Calculations on MgGe2TeO6 in Fm-3m with SevenNet-l3i5 (machine-learned potential) (remark: without LO-TO splitting) yield a highest zone-center phonon frequency of 865 cm-1. Calculations on cubic cesium lead bromide with WC (remark: doubtful: it includes the strain energy of another functional's geometry) yield an energy relative to the Pnma structure of 28.06 meV/atom. Measurements on unstrained BN (cubic) find a static permittivity of 7.1 (polycrystal, 298 K, hot-pressed compact of crystallites, infrared reflectivity oscillator analysis). Calculations on wurtzite boron nitride (ε_biax = -0.8% in the (10-10) plane) with GGA-PBEsol yield a static dielectric constant of 6.7. With SevenNet-l3i5 (machine-learned potential), we obtain for Zr5AlSiC3 in R3m a volume of 16.2 Å³/atom. Calculations on tetragonal SmNiB4 in I4/mmm, #139 with GGA-PBE yield a formation energy of -0.56 eV/atom. Calculations on orthorhombic ordered Ga0.25Al0.75As in Amm2, #38 ([100] axis strained uniaxially by -3%) with GGA-PBEsol (remark: doubtful: the k-mesh, or the interpolation on it, may be too coarse) yield a static dielectric constant of 12.4. Calculations on orthorhombic PdPtNi6 in Pmm2, #25 with GGA-PBEsol yield a net magnetic moment of 0.59 μB/atom. Experiment gives unstrained NbC (Fm-3m) a shear modulus of 182 GPa, a Young's modulus of 580 GPa and a Poisson's ratio of 0.227. Experiment gives unstrained NbC (rock salt, Fm-3m) a C11 of 620 GPa (single crystal), a C12 of 200 GPa (single crystal) and a C44 of 150 GPa (single crystal). With PET-MAD-S 1.6 (machine-learned potential), we obtain for cubic niobium monocarbide in Fm-3m, #225 (with the lattice vectors of HfC) a shear modulus (Hill average) of 138.7 GPa, a Young's modulus (Hill average) of 348.1 GPa, an elastic constant C11 of 454.2 GPa, an elastic constant C12 of 128.1 GPa, an elastic constant C44 of 124.5 GPa and a Poisson's ratio (Hill average) of 0.255. Calculations on monoclinic Ti3MoSi3Ge in Pm, #6 (ε_biax = +2% in the (001) plane) with GGA-PBEsol yield a density of states within about 0.2 eV of the Fermi level of 0.608 states/eV per atom, an energy relative to the unstrained cell of 5.962 meV/atom and a mean in-plane stress, positive in tension of 3.552 GPa. Calculations on orthorhombic Sr2ScNiO5 in Ima2, #46 with PBE+U yield a net magnetic moment of 0.00 μB/atom. With GGA-PBE, we obtain for Ru3Ni3P4 in Pmm2 (-1.6% uniaxial strain along [001]) a lattice constant a of 3.346 Å, a lattice constant b of 6.631 Å, a lattice constant c of 5.865 Å, a density of 7.697 g/cm³, a mean distance to the nearest neighbour of 2.248 Å and a shortest distance from P to its first shell of neighbours of 2.189 Å. With DFT-LDA, we obtain for orthorhombic Hf2CSi in Pmm2, #25 (remark: doubtful: it includes the strain energy of another functional's geometry) a formation energy of -0.32 eV/atom. With WC, we obtain for monoclinic ordered W0.75Mo0.25 in P2/m, #10 a density of states within about 0.2 eV of the Fermi level of 0.496 states/eV per atom. Calculations on orthorhombic Ti2NbCN2 in Imm2, #44 (with the lattice vectors of Zr2NbCN2) with GGA-PBEsol yield a mean distance to the nearest neighbour of 2.213 Å and a mean distance from the Ti site to its 6 nearest neighbours of 2.257 Å. Calculations on ZrPtS4 in P2/c (at 1 GPa) with PET-OMAD-S+D3(BJ) (machine-learned potential) yield a volume of 18.3 Å³/atom. Calculations on GePb3C6 in Cm with rSCAN yield a density of states within about 0.2 eV of the Fermi level of 0.265 states/eV per atom. Calculations on cubic GeCO4 in F-43m, #216 with DFT-LDA yield a formation energy of -1.22 eV/atom. With TPSS, we obtain for triclinic ordered In4Ge0.5Si0.5O8 in P-1, #2 (under 6 GPa) a mean electron effective mass of 0.21 m_e. Experiment gives ZnS (F-43m) a highest zone-centre phonon of 276.9 cm⁻¹ (inelastic neutron scattering at room temperature). With GGA-PBE, we obtain for zinc-blende ZnS (remark: without LO-TO splitting) a highest zone-center phonon frequency of 263 cm-1. Calculations on rhombohedral ZnPbCl6 in R-3, #148 with GGA-PBE (remark: doubtful) yield a mean electronic relative permittivity of 6.302 and a long-wavelength refractive index (mean over directions) of 2.510. Calculations on monoclinic FeCo2Te4 in C2/m, #12 with GGA-PBE yield a volume of 19.9 Å³/atom. With GGA-PBE, we obtain for InScGaAlS6 in R3 a formation energy of -1.02 eV/atom. With optB88-vdW, we obtain for orthorhombic TaVAsP in Imm2, #44 a density of states within about 0.2 eV of the Fermi level of 0.354 states/eV per atom and a mean Fermi velocity of 2.548 10⁵ m/s. Calculations on BTaO4 in I41/amd with SevenNet-l3i5 (machine-learned potential) yield a lowest optical phonon at the zone centre (negative if imaginary) of 154.4 cm⁻¹. Calculations on tetragonal NaLaHf2O6 in P4/mmm, #123 with PBE0@PBE yield a calculated band gap of 6.08 eV. Calculations on Au2AgSb in P-6m2 with DFT-LDA yield a density of states within about 0.2 eV of the Fermi level of 0.321 states/eV per atom and a mean Fermi velocity of 10.87 10⁵ m/s. Calculations on tetragonal hafnium germanate in P-42_1m, #113 with GGA-PBEsol yield a lowest optical phonon at the zone centre (negative if imaginary) of 89.58 cm⁻¹. With r2SCAN+rVV10, we obtain for ThB12 in Fm-3m a calculated band gap of 0.00 eV. Calculations on orthorhombic CrMoN2 in Pmm2, #25 with MACE-MPA-0 (machine-learned potential) yield a formation energy of -0.39 eV/atom. Calculations on monoclinic ordered WReSe3.5Te0.5 in Pm, #6 ([100] axis strained uniaxially by +3%) with PBE+D3(BJ) yield a longest distance from Se to its first shell of neighbours of 2.617 Å and a mean transverse strain of -0.682 %. With PET-OMAD-S (machine-learned potential), we obtain for Ba2HgH6 in I4/mmm a shear modulus (Hill average) of 20.85 GPa, a Young's modulus (Hill average) of 51.81 GPa, an elastic constant C11 of 70.22 GPa, an elastic constant C12 of 7.95 GPa, an elastic constant C13 of 25.28 GPa and an elastic constant C33 of 45.47 GPa. Calculations on trigonal Cd5SnS2Se4 in P3m1, #156 with r2SCAN+D3(BJ) (remark: doubtful: it includes the strain energy of another functional's geometry) yield a formation energy of -0.64 eV/atom.